First-principles data

[MACE-MPA-0 (machine-learned potential)] BeGeAs2 [R3m], (11-20) surface, 3.8 Å film: γ_surf = 0.61 J/m2
[DFT-PBEsol] B20 NiSi (001), 4.5 Å thick layer: electron work function = 4.76 eV; vs experiment: NiSi (Pnma): work function 4.84 eV
[DFT-PBEsol] triclinic Mn3Na2O7 [P-1, #2]: lattice parameter a = 6.714 Å, b = 6.782 Å, unit-cell edge length c = 7.507 Å; vs experiment: a = 6.656, b = 6.835, c = 7.522 Å (295 K, laboratory powder XRD, on the paper's own axes)
[DFT-PBE] orthorhombic WIrO5 [Amm2, #38]: near-Fermi-level density of states (DOS, window half-width ≈ 0.4 eV) = 0.270 states/eV per atom
[DFT-r2SCAN] rhombohedral TaZrC2 [R-3m, #166], neutral missing tantalum atom, 28-atom cell, μi = μi(pure element): energy of formation = 6.35 eV
[DFT-PBEsol] Ba2ZrS4 [I4/mmm], (100) surface, 7.4 Å film: E_vac − E_VBM = 4.34 eV
[PET-OMat-S (machine-learned potential)] tetragonal Ti2BaSb2S [P4/mmm, #123], neutral missing barium atom, 24-atom cell, μi = μi(pure element): energy of formation = 2.52 eV
[DFT-r2SCAN] SnGe4STe4 [R3m], (11-20) surface, 6.3 Å film (remark: doubtful: it includes the strain energy of another functional's geometry): γ_surf = 0.35 J/m2
[DFT-PBE] orthorhombic Nb2TaC3 (001) [Immm, #71], 4.8 Å thick layer: near-Fermi-level density of states (DOS, window half-width ≈ 0.2 eV) = 0.644 states/eV per atom
[DFT (LDA)] InSb3Te6 [Pm], sheet, 2 layers (remark: doubtful): E_vac − E_CBM = 4.72 eV
[DFT-PBE] hexagonal MoSiC2 (11-20) [P63mc, #186], 7.8 Å thick layer: electron work function = 4.57 eV
[DFT-PBEsol] LuAuSn [F-43m], (110) surface, 7.0 Å film: γ_surf = 1.41 J/m2
[PBE+D3(BJ)] orthorhombic YLaTe6 [Amm2, #38], sheet, 2L: electron work function = 4.86 eV
[DFT-PBEsol] tetragonal BiNa (110) [P4/mmm, #123], 4.9 Å thick layer: electron work function = 3.02 eV
[DFT-r2SCAN] monoclinic In4BAs2Sb3 [Cm, #8], neutral missing antimony atom (next to 4 In), 30 atoms/cell: near-Fermi-level density of states (DOS, window half-width ≈ 0.4 eV) = 0.187 states/eV per atom
[DFT-PBE] C49 ZrSi2: formation enthalpy = -0.67 eV/atom; vs experiment: formation enthalpy -159 kJ/mol (C49, 298 K)